{"compound": "CoNi3", "space_group": "Pmmn", "method": "r2SCAN meta-GGA", "DOS within ~0.2 eV of E_F [states/eV per atom]": 1.128, "spin polarization near E_F [%]": -76.69, "largest single-site spin moment (m_max) [μB]": 2.030, "measured": "CoNi3 (alloy, Fm-3m): ordered moment 1.9 μB (for Co, neutron diffuse scattering)"}
{"compound": "CoTaSc2", "space_group": "Imm2", "method": "DFT-LDA", "DOS within ~0.2 eV of E_F [states/eV per atom]": 1.016, "Fermi velocity averaged over the Fermi surface [10⁵ m/s]": 2.379}
{"compound": "GaAl2InP3Sb", "space_group": "Pm", "method": "HSE06 hybrid DFT", "cell length a [Å]": 7.027, "cell length b [Å]": 4.063, "cell length c [Å]": 7.053, "density ρ [g/cc]": 3.965, "mean distance to the closest neighbouring atom [Å]": 2.427}
{"compound": "Pb4CdSe2Te3", "space_group": "I4mm", "method": "GFN1-xTB (tight binding)", "minimum optical phonon frequency ω_min at the Γ point (imaginary modes negative) [cm⁻¹]": -71.51}
{"compound": "RuGe", "space_group": "P63/mmc", "system": "NiAs-type starting geometry", "method": "GGA-PBEsol", "cell volume per atom [Å³ per atom]": 15.2}
{"compound": "Ga2CuTi6", "space_group": "P-62m", "method": "GGA-PBEsol", "DOS within ~0.2 eV of E_F [states/eV per atom]": 1.096}
{"compound": "BaMgF4", "space_group": "Cmcm", "method": "vdW-DF2", "ΔE_f [eV atom⁻¹]": -4.19}
{"compound": "In2AlCu3Ir6", "space_group": "C2/m", "method": "PET-OMat-S (machine-learned potential)", "minimum optical phonon frequency ω_min at the Γ point (imaginary modes negative) [cm⁻¹]": 44.54}
{"compound": "SrBaSbBr", "space_group": "R3m", "system": "lattice parameters set to BaSrSbI values", "method": "HSE06 hybrid DFT", "mean distance to the closest neighbouring atom [Å]": 3.428, "average distance from the Br site to its 6 nearest neighbors [Å]": 3.672}
{"compound": "In2SnS", "space_group": "Fdd2", "method": "r2SCAN meta-GGA", "cell volume per atom [Å³ per atom]": 31.1}
{"compound": "Sn2InPd3", "space_group": "P63/mmc", "method": "r2SCAN-L", "remark": "doubtful: it includes the strain energy of another functional's geometry", "ΔE_f [eV atom⁻¹]": -0.40}
{"compound": "Pt5Ni4Au", "space_group": "P4/mmm", "method": "EAM (force field)", "elastic tensor component C44 [GPa]": 68.54, "Voigt-Reuss-Hill Poisson ratio ν_VRH": 0.391, "polycrystalline longitudinal sound velocity [km s⁻¹]": 3.951, "transverse acoustic velocity v_T in polycrystalline form [km s⁻¹]": 1.670, "Debye temperature (elastic) [K]": 237.1}